* Y₃ScO₆ (R-3): G₀W₀@r²SCAN theoretical fundamental band gap from G₀W₀ 6.80 eV
* Sr₂InMoO₅N (110) surface (Cmc2₁): r2SCAN specific surface energy 0.53 J/m2
* scheelite-type CaZnF₄: r2SCAN total magnetic moment per atom 0.00 μB per atom
* NiAs-type palladium monoantimonide (10-11) surface: r²SCAN+rVV10 specific surface energy 1.02 J/m2
* MgGa₂GeP₄ (Pmn2₁): HSE06 theoretical Eg 2.06 eV
* tetragonal dysprosium orthoniobate: HSE06 (remark: 4f levels left out) theoretical minimum direct band gap 5.62 eV, theoretical energy gap including spin-orbit interaction 5.45 eV; vs expt.: DyNbO4 (monoclinic fergusonite, C2/c): band gap 4.93 eV (powder, UV-vis diffuse reflectance), band gap 4.9 eV (powder, 300 K, diffuse reflectance)
* NaIrO₃ (0001) surface (R-3), slab: large: RPBE (remark: relaxed again to a volume 9% larger than its try's) RPBE adsorption energy of O 3.30 eV, *OOH adsorption energy ΔE from RPBE 4.37 eV, ΔE(*O) − ΔE(*OOH) (GGA-RPBE) -1.07 eV
* Sc₄Ta₂C₅ (P1): r2SCAN (remark: the magnetic order is undecided) max. atomic moment 0.03 Bohr magnetons, saturation magnetic polarisation Js 0.04 T, magnitude of the spin polarization at the Fermi level 60 %
* Li₃NiFeSc₃O₈ (C2): r²SCAN+U ΔEf -2.81 eV per atom
* BiSb₃S₆ (P2₁/m): G₀W₀@r²SCAN (with r²SCAN's spin-orbit coupling added) lowest direct bandgap relative to the fundamental bandgap (one-shot GW with spin-orbit interaction) 0.09 eV
* SnTe (Pnma): r²SCAN+rVV10 average volume per atom 32.4 Å3/atom; vs expt.: SnTe (Fm-3m): volume 31.11 Å³/atom (diffraction)
* RuGa₂Al₄ (Cmcm), slab: large: RPBE (remark: −1.04 eV and −1.42 eV on other faces) *OH adsorption energy ΔE from RPBE -1.42 eV
* RbHfZr₂TaN₅ (P3m1): r2SCAN crystal density 8.85 g/cc, E_coh 6.53 eV per atom, DOS at EF 0.179 per eV per atom
* dititanium monoxide (P4₂/mnm): r2SCAN total magnetic moment per atom 0.00 μB per atom
* TiNiSi-type NbOsSi (112) surface: r2SCAN specific surface energy 2.41 J/m2
* Y3Pt (Pnma): r2SCAN max. atomic moment 0.06 Bohr magnetons, saturation magnetic polarisation Js 0.06 T, magnitude of the spin polarization at the Fermi level 15 %, energetic preference for ferromagnetism over the lowest-lying alternative ordering 8.1 meV per magnetic atom
* FrLi2Al6Sb3Te6 (P-4m2): r²SCAN+D4 ΔEf -0.64 eV per atom
* Ta₁₇SbN₃₀ (Amm2), neutral nitrogen monovacancy: r2SCAN total magnetic moment difference (cell with one vacancy minus perfect cell) 0.00 Bohr magnetons
* Fe₈GaGe₂ (Immm): r2SCAN crystal density 7.78 g/cc, energy above the lowest-energy combination of other phases 97 meV atom⁻¹, E_coh 4.35 eV per atom, DOS at EF 0.50 per eV per atom
* Ag₄Hg₄V₃O₁₂(AsO₄) (Cmc2₁): HSE06 theoretical Eg 2.73 eV
* Rb2Zr3Pd9P7 (P-6): r²SCAN+rVV10 crystal density 7.57 g/cc, energy above the lowest-energy combination of other phases 59 meV atom⁻¹, E_coh 4.81 eV per atom, DOS at EF 0.47 per eV per atom
* NbSn₂ (I4/mcm): r2SCAN average volume per atom 22.5 Å3/atom; vs expt.: NbSn2 (Fddd): volume 22.19 Å³/atom (diffraction)
* Hf₂CuZnGe₂ (P4₂/mmc): r2SCAN total magnetic moment per atom 0.00 μB per atom
* Li7TaO6 (R3): r2SCAN high-frequency dielectric constant ε∞ (r2SCAN) 3.23
* MoPo₂O₇ (Pmn2₁): r²SCAN+rVV10 total magnetic moment per atom 0.00 μB per atom
* RbBaSbO₄ (Pnma): r2SCAN average volume per atom 19.4 Å3/atom
* PbHfO₄ (Cmmm): the study of doping limits (r²SCAN+rVV10, against HSE06's band edges) n-type Fermi-level limit below EC -0.54 eV
* K₃₁Ga₁₁Te₁₂ (P3), neutral tellurium monovacancy, Te-rich growth conditions: r2SCAN formation enthalpy 3.97 eV
* PtTe₃ (P-3m1): r²SCAN+rVV10 crystal density 9.04 g/cc, E_coh 3.68 eV per atom, DOS at EF 0.248 per eV per atom
* TmCuO2 (P63/mmc): r2SCAN average volume per atom 14.5 Å3/atom
* CsAsSe₂ (P2₁/c), start: r²SCAN: G₀W₀@r²SCAN minimum direct G0W0 band gap (r2SCAN starting point) 2.90 eV, direct QP gap minus fundamental QP gap (G_0W_0 from r2SCAN) 0.00 eV
* NaZrPd₆ (201) surface (P4/mmm): r2SCAN specific surface energy 1.34 J/m2